Calculations on SnWSe2Te2 (P3m1) with PBEsol yield a density of states within about 0.2 eV of the Fermi energy of 0.355 states/eV per atom. Calculations on VSi (Amm2) (+1% uniaxial strain along [001], other dimensions held) with r2SCAN yield a density of states within about 0.2 eV of the Fermi energy of 0.511 states/eV per atom and a mean carrier speed at the Fermi energy of 4.685 10⁵ m/s. In experiments on FeB (Pnma), the ordered moment is 1.1 μB (for Fe, 4 K, magnetisation). Calculations on FeB (Pnma) with WC yield a density of states within about 0.2 eV of the Fermi energy of 0.778 states/eV per atom, a spin polarization around the Fermi energy of -77.31 % and a largest on-site spin moment of 1.174 Bohr magnetons. Calculations on Hf4WC5 (R-3m) (+1% biaxial strain in the (0001) plane) with revTPSS yield a density of states within about 0.2 eV of the Fermi energy of 0.200 states/eV per atom. With PBEsol, we obtain for Ga2S2Te (I4/mmm) (on the lattice of In2S2Te) a density of states within about 0.2 eV of the Fermi energy of 0.826 states/eV per atom. Calculations on Fe2SrP2 (I4/mmm) (on the lattice of SrFe2As2) with PBE yield a density of states within about 0.2 eV of the Fermi energy of 0.467 states/eV per atom. With r2SCAN, we obtain for SnMgGe2Sb4 (Cm) (+3% uniaxial strain along [010], other dimensions held) a density of states within about 0.2 eV of the Fermi energy of 0.357 states/eV per atom and a σ (uniaxial, tension positive) of 1.680 GPa. With PBEsol, we obtain for rock-salt HfN (+3.6% biaxial strain in the (111) plane) a density of states within about 0.2 eV of the Fermi energy of 0.305 states/eV per atom, a mean carrier speed at the Fermi energy of 10.64 10⁵ m/s and an average of the two in-plane principal stresses (tension taken as positive) of 15.91 GPa. With LAK, we obtain for As3Al2N2P3 (R3m) (at 2.5 GPa) a density of states within about 0.2 eV of the Fermi energy of 0.150 states/eV per atom. With LDA+SOC, we obtain for SnCu2PAs (P4mm) (remark: doubtful) a density of states within about 0.2 eV of the Fermi energy of 0.341 states/eV per atom. Calculations on ordered TiSi0.75Ge0.25 (P2/m) (+0.8% uniaxial strain along [001]) with PBE yield a density of states within about 0.2 eV of the Fermi energy of 0.513 states/eV per atom. Calculations on Au2Na (Fd-3m) with PBE yield a density of states within about 0.2 eV of the Fermi energy of 0.244 states/eV per atom. Calculations on Pt3Zn3Si2 (Pmmm) (at 12 GPa) with WC yield a density of states within about 0.2 eV of the Fermi energy of 0.262 states/eV per atom. With PBE+SOC, we obtain for HgPtAs (P4/nmm) (at 1.5 GPa) (remark: doubtful) a density of states within about 0.2 eV of the Fermi energy of 0.484 states/eV per atom. Calculations on NbHf2Zr (Pmm2) with r2SCAN yield a density of states within about 0.2 eV of the Fermi energy of 1.056 states/eV per atom and a mean carrier speed at the Fermi energy of 3.317 10⁵ m/s. With PBE, we obtain for RuNiSi4 (R-3m) a density of states within about 0.2 eV of the Fermi energy of 0.348 states/eV per atom. When SrRuO3 (perovskite, Pnma) is measured, the ordered moment is 1.4 μB (for Ru, neutron diffraction). Calculations on cubic SrRuO3 (Pm-3m) with vdW-DF-C09 yield a density of states within about 0.2 eV of the Fermi energy of 0.657 states/eV per atom, a spin polarization around the Fermi energy of 10.12 %, a largest on-site spin moment of 0.874 Bohr magnetons and a relative energy vs. the Imma polymorph of 28.99 meV/atom. With r2SCAN+rVV10, we obtain for HgCaGeSb2 (P-6m2) a density of states within about 0.2 eV of the Fermi energy of 0.554 states/eV per atom. With rSCAN, we obtain for W2C (P-31m) (-1.5% biaxial strain in the (0001) plane) a density of states within about 0.2 eV of the Fermi energy of 0.558 states/eV per atom, an E_strained − E_unstrained of 9.084 meV/atom and an average of the two in-plane principal stresses (tension taken as positive) of -7.739 GPa. With PBEsol, we obtain for RuHfPb2O6 (Fm-3m) a density of states within about 0.2 eV of the Fermi energy of 0.303 states/eV per atom, a spin polarization around the Fermi energy of -76.91 % and a largest on-site spin moment of 1.357 Bohr magnetons. With LDA, we obtain for ordered W0.25Mo0.75 (P2/m) a density of states within about 0.2 eV of the Fermi energy of 0.571 states/eV per atom and a mean carrier speed at the Fermi energy of 7.256 10⁵ m/s. In the lab, Ni (Fm-3m) shows a shear modulus of 80 GPa, a Young's modulus of 215 GPa (purity above 98%) and a C11 of 250.8 GPa (single crystal, 298 K). With LDA, we obtain for fcc Ni a density of states within about 0.2 eV of the Fermi energy of 1.687 states/eV per atom, a mean carrier speed at the Fermi energy of 2.801 10⁵ m/s, a spin polarization around the Fermi energy of -76.46 %, a VRH shear modulus G of 113.1 GPa, a polycrystalline Young's modulus (Hill) of 295.6 GPa and a C11 of 347.1 GPa. Calculations on HfNbCN (P4/mmm) with SCAN yield a density of states within about 0.2 eV of the Fermi energy of 0.344 states/eV per atom and a mean carrier speed at the Fermi energy of 8.197 10⁵ m/s. As measured, unstrained Fe (bcc, Im-3m) has an ordered moment of 2.2 μB (for Fe, 0 K, neutron diffraction). With PBE, we obtain for bcc Fe (Im-3m) (+1% biaxial strain in the (001) plane) a density of states within about 0.2 eV of the Fermi energy of 0.975 states/eV per atom, a mean carrier speed at the Fermi energy of 3.891 10⁵ m/s, a spin polarization around the Fermi energy of 45.15 %, a largest on-site spin moment of 2.212 Bohr magnetons, an E_strained − E_unstrained of 1.648 meV/atom and an average of the two in-plane principal stresses (tension taken as positive) of 2.646 GPa.